Computed values

Q: What does RPBE give for macedonite (PbTiO3) ((001) in-plane biaxial strain of +2%)?
A: The calculated direct band gap is 1.938 eV.

Task: estimate the r2SCAN meta-GGA result for scheelite YNbO4 (P = 5 GPa).
Answer: calculated direct band gap 4.522 eV
As measured, YNbO4 (C2/c) at ambient pressure has a band gap of 4.4 eV (transmittance).

Q: What does HSE06@PBE give for tetragonal MgSnS2 in P4/nmm (P = 4 GPa)?
A: The calculated direct band gap is 1.864 eV.

Q: What does HSE06@PBE give for rhombohedral SrGeO3 in R32 (P = 10 GPa)?
A: The calculated direct band gap is 3.484 eV.
Experimentally, SrGeO3 (cubic perovskite, Pm-3m) at ambient pressure has a smallest direct gap of 3.5 eV.

Task: estimate the GGA-PBEsol result for trigonal Na6S5O in P31m ((0001) biaxial strain, ε∥ = +3.6%, ε⊥ = 0).
Answer: calculated direct band gap 1.087 eV

Q: What does PBE0 give for TiO2 in P3121 (-0.5% uniaxial strain along [11-20])?
A: The calculated direct band gap is 5.932 eV.
When unstrained TiO2 (anatase, I41/amd) is measured, the smallest direct gap is 3.98 eV (experiment quoted from earlier work).

Q: What does DFT-LDA give for rhombohedral ordered Cd0.4Mg0.6S0.6Se0.4 in R3m?
A: The calculated direct band gap is 1.593 eV.

Task: estimate the B3LYP result for trigonal TiSi7C8 in P3m1.
Answer: calculated direct band gap 2.929 eV

Q: What does GGA-PBEsol give for orthorhombic BO2N in Pmm2?
A: The calculated direct band gap is 0.325 eV.

Task: estimate the GGA-PBE result for monoclinic Mg2Sn2SiO8 in C2/m (in the Mg2Sn2GeO8 lattice).
Answer: calculated direct band gap 2.304 eV

Task: estimate the GGA-PBE result for orthorhombic Ag2S in Cmcm ((001) in-plane biaxial strain of -0.5%).
Answer: calculated direct band gap 1.078 eV
In the lab, unstrained Ag2S (P21/c) shows a band gap of 1.0 eV (diffuse reflectance spectroscopy).

Task: estimate the GW (G₀W₀@PBEsol) result for tetragonal ordered Sc0.5Ga0.5N in P-4m2.
Answer: calculated direct band gap 3.764 eV

Task: estimate the r2SCAN meta-GGA result for monoclinic ZrSSe in C2/m.
Answer: calculated direct band gap 0.486 eV

Q: What does HSE06 hybrid DFT give for α-AlF3?
A: The calculated direct band gap is 10.31 eV.
In experiments on AlF3 (R-3c), the band gap is 11.0 eV (approximate value).

Q: What does r2SCAN meta-GGA give for monoclinic ordered Ge0.375Si0.625 in Cm?
A: The calculated direct band gap is 1.051 eV.

Q: What does HSE06 hybrid DFT give for tetragonal BiCuSeO in P4/nmm ((110) in-plane biaxial strain of -3%)?
A: The calculated direct band gap is 1.384 eV.

Q: What does GW (G₀W₀@PBE) give for B2CSe in P3m1?
A: The calculated direct band gap is 4.189 eV.

Task: estimate the B3LYP result for tetragonal SrMnBi2 in I-4m2 (remark: doubtful: the step to a band edge, which was taken from another method's bands, may not hold here).
Answer: calculated direct band gap 1.010 eV

Q: What does DFT-LDA give for rhombohedral PbZrO3 in R3m?
A: The calculated direct band gap is 2.886 eV.

Q: What does GGA-PBEsol give for orthorhombic ordered Zr0.5Ti0.5O2 in Cmmm ([001] axis strained uniaxially by +3%)?
A: The calculated direct band gap is 2.157 eV.
When unstrained Zr0.5Ti0.5O2 (alloy, Pbcn) is measured, the band gap is 3.65 eV (diffuse reflectance at room temperature).

Task: estimate the HSE06 hybrid DFT result for pyrite FeS2 in Pa-3.
Answer: calculated direct band gap 1.845 eV

Q: What does rSCAN give for tetragonal MgSc2O4 in I4/mmm (in the MgY2O4 lattice)?
A: The calculated direct band gap is 2.775 eV.

Task: estimate the RPBE result for orthorhombic CaMgF4 in Cmc21 (P = 4 GPa).
Answer: calculated direct band gap 7.268 eV

Q: What does DFT-LDA give for tetragonal ordered NaMnP0.25As0.75 in P4mm ((100) in-plane biaxial strain of +0.8%)?
A: The calculated direct band gap is 0.364 eV.